According to PBE, Fe2N (space group Pbcn) has a DOS within ~0.4 eV of E_F of 1.019 states/eV per atom, a spin polarisation of the electronic states near the Fermi level of -50.87 % and a largest local magnetic moment (spin contribution) of 1.530 μ_B. Measurements on it find an ordered moment of 0.06 μB (for Fe, average moment per Fe).

At the PBEsol level, Zn substituting for Y in Ga3YN4 (space group P-43m) (1 in 4) shows a lattice parameter along the a axis of 4.643 Å, a ⟨d_NN⟩ (dopant site, 4-fold coordination) of 2.004 Å and a relative change in mean atomic volume of -2.789 %.

According to WC, a neutral Sn vacancy (site 2 of 2) in MgZnSn2O6 (space group R3) (40-atom cell, from the pure elements) (remark: doubtful: it includes the strain energy of another functional's geometry) has a formation energy E_f of 9.94 eV.

At the PBE+D3(BJ) level, the (10-11) surface plane of SrAl2Si2 (space group P-3m1) (13.0 Å thick) (remark: doubtful) shows a DOS within ~0.2 eV of E_F of 0.059 states/eV per atom.

According to HSE06@PBE, the (11-20) surface plane of ordered Cd0.5Zn0.5Te (space group P3m1) (6.8 Å thick) has a theoretical energy gap of 2.58 eV.

According to PBE, the (11-20) surface plane of ferroelectric LiNbO3 (7.7 Å thick) has an electron affinity χ of 4.29 eV. In the lab, LiNbO3 (R3c) shows an electron affinity of 1.5 eV.

At the r2SCAN+rVV10 level, an O_{N} center (site 3 of 4) in Ta5NbN6 (space group Pmm2) (1 in every 12 substituted) shows a DOS within ~0.4 eV of E_F of 0.126 states/eV per atom.

At the LAK level, Al3GaTe3Se (space group Immm) (remark: doubtful: it includes the strain energy of another functional's geometry) shows an enthalpy of formation of -0.11 eV/atom.